Simulation summary

- Ba3ZrPb2O9 (P4/mmm): r2SCAN V/N 15.4 Å³ per atom
- SiGe (P-3m1): Tersoff (force field) min. optical phonon freq. at Γ (imag. as negative) 86.00 1/cm
- monoclinic Cu2InGaO4 (P2/m, No. 10): LDA polycrystalline shear modulus in the Voigt-Reuss-Hill approximation 50.33 GPa, polycrystalline Young's modulus (Hill) 136.9 GPa, Poisson's ratio (Hill) 0.360, isotropic aggregate V_P 5.924 km/s, polycrystalline transverse sound velocity 2.772 km/s
- hexagonal Pt4InGa (P-6m2, No. 187): MACE-MPA-0 (machine-learned potential) V/N 16.3 Å³ per atom
- Ag2CuSn (Fm-3m): PET-OMat-S (machine-learned potential) V/N 18.1 Å³ per atom
- tetragonal TaNbCo6 (P4/mmm, No. 123), (001) biaxial strain, ε = -0.8%: MACE-MPA-0 (machine-learned potential) strain energy 1.662 meV/atom, mean in-plane stress σ_∥ (positive = tensile) -2.766 GPa
- orthorhombic LaAu (Cmcm, No. 63), (001) biaxial strain, ε = -0.5%: r2SCAN length of lattice vector a 3.967 angstrom, lattice parameter b 11.48 angstrom, lattice parameter c 4.848 angstrom, density ρ 10.10 g/cm^3, ⟨d_NN⟩ 3.163 angstrom, minimum first-shell distance around La 3.179 angstrom; vs measured: LaAu (Cmcm): a = 3.95, b = 11.2, c = 4.78 Å (on the paper's own axes)
- orthorhombic AuSbF4 (Cmmm, No. 65): PET-MAD-S 1.6+D3(BJ) (machine-learned potential) V/N 18.0 Å³ per atom